Computed values

MACE-MPA-0 (machine-learned potential) gives ordered BiIn₀.₅Ga₀.₅O₃ (P6̄m2) an average volume per atom of 15 Å^3/atom.

PBE predicts that TaMo2Cu2Al6 (Cm) (-0.8% biaxial strain in the (001) plane) has an a-axis length of 9.335 Å, a unit-cell edge length b of 3.676 Å, a c lattice constant of 9.805 Å, a density of 6.699 g/cc, an average nearest-neighbor distance of 2.625 Å and a min. Mo–1NN distance of 2.621 Å.

HSE06 gives an ultrathin sheet of ordered Sn₃Mg₀.₅Zn₀.₅O₄ (+4% biaxial strain in its plane) (remark: doubtful) an electron affinity of 2.0 eV.

PET-OMat-S+D3(BJ) (machine-learned potential) gives AlTaO4 (C2/m) (-0.5% uniaxial strain along [010]) an average volume per atom of 12 Å^3/atom. Experiment gives unstrained AlTaO4 (C2/m) a volume of 11.73 Å³/atom (diffraction).

bond-order (force field) gives cadmoselite (cadmium selenide) (+2.4% biaxial strain in the (0001) plane) a lowest optical-branch frequency at the BZ center (negative for an imaginary mode) of 62.11 cm^-1.

SevenNet-0 (machine-learned potential) gives PtCoNi₂Si₈ (Cm) a lowest optical-branch frequency at the BZ center (negative for an imaginary mode) of 35.42 cm^-1.

PBEsol predicts that TiC (titanium carbide) (Fm3̄m) (on the lattice of VC) has a calculated band gap Eg of 0.0 eV.

PBE+D3(BJ) gives Sb₂Se₃ (antimony selenide) (Pnma) (+2% biaxial strain in the (100) plane) an average volume per atom of 27 Å^3/atom. In experiments on unstrained Sb2Se3 (Pnma), the volume is 26.92 Å³/atom (diffraction).

MACE-MPA-0 (machine-learned potential) predicts that beta-copper(I) chloride has an average volume per atom of 20 Å^3/atom. Experimentally, it has a volume of 21.25 Å³/atom (diffraction).

r²SCAN gives KF (potassium fluoride) (Fm3̄m) a calculated direct band gap of 6.931 eV. When it is measured, the band gap is 10.8 eV.

SevenNet-0 (machine-learned potential) gives LiBiO3 (R-3c) a bulk modulus B of 98 GPa.

LDA gives GePb6C (Pm) (remark: without LO-TO splitting) an ω_max(Γ) of 665 cm^-1.